DFT results

Na2Mg2SbBi [P4mm, tetragonal] / DFT (PBEsol) / elastic constant C13 14.75 GPa / elastic constant C33 50.23 GPa / elastic constant C44 11.90 GPa / polycrystalline Poisson's ratio ν (Hill average) 0.266 / aggregate compressional wave velocity V_P 3.347 km s⁻¹ / speed of sound (shear waves, polycrystal) 1.889 km s⁻¹
PdScSi [P-62m, hexagonal] / r2SCAN meta-GGA / formation energy -1.0 eV per atom
BeGeN2 [I-42d, tetragonal] / DD-PBE0 / theoretical lowest direct bandgap 4.773 eV; vs experiment: BeGeN2 (Pmc21): band gap 4.9 eV (powder, diffuse reflectance)
ScCaKF6 [P-6, hexagonal] / DFT (PBEsol) / elastic-constant Debye temperature T_D 467.1 K